Calculated properties

| crystal | space group | case | method | remark | result | lab value |
|---|---|---|---|---|---|---|
| Y6Hf5N9 | R-3m | - | r²SCAN | - | ΔEf -1.76 eV per atom | - |
| lanthanum rhodium oxide (LaRhO3) | Pnma | (100) surface | r²SCAN | - | surface energy per unit area 1.51 J/m² | - |
| BaPoO3 | Pnma | - | r²SCAN | - | magnetic moment per atom 0.00 μB per atom | - |
| CaZr3N4 | Pm-3m | - | r²SCAN | - | ΔEf -1.80 eV per atom | - |
| Dy2Hf2O7 | Fd-3m | - | r2SCAN+rVV10 | 4f moments left out | magnetic moment per atom 0.00 μB per atom | - |
| Sr3MgOs2Si3 | P4/nmm | - | GGA-PBEsol | - | mean atomic volume 23.1 A^3/atom | - |
| PrClF2 | P-3m1 | - | r2SCAN+rVV10 | - | mean atomic volume 18.1 A^3/atom | - |
| Hf2Nb4Ge6Sb5Te | P4mm | - | r²SCAN | - | E_hull (compound itself excluded from the hull) 18 meV per atom; cohesive energy 4.71 eV per atom | - |
| Y5ThO9 | C2/m | - | r²SCAN | - | ΔEf -3.77 eV per atom | - |
| bixbyite diindium trioxide | Ia-3 | spin polarisation off | r²SCAN | - | mean atomic volume 13.1 A^3/atom | In2O3 (Ia-3): volume 12.94 Å³/atom (diffraction) |
| zinc metal (Zn) | R-3m | - | r2SCAN+rVV10 | - | mean atomic volume 14.2 A^3/atom | Zn (P63/mmc): volume 15.21 Å³/atom (diffraction) |
| Pb7InTe8 | Fm-3m | interstitial H | r2SCAN+rVV10 | - | H binding energy (one added atom) -0.49 eV; partial atomic volume of a single added H atom 18.2 Å3; Δμ_tot of the cell upon incorporation of a single H atom 0.00 μB | - |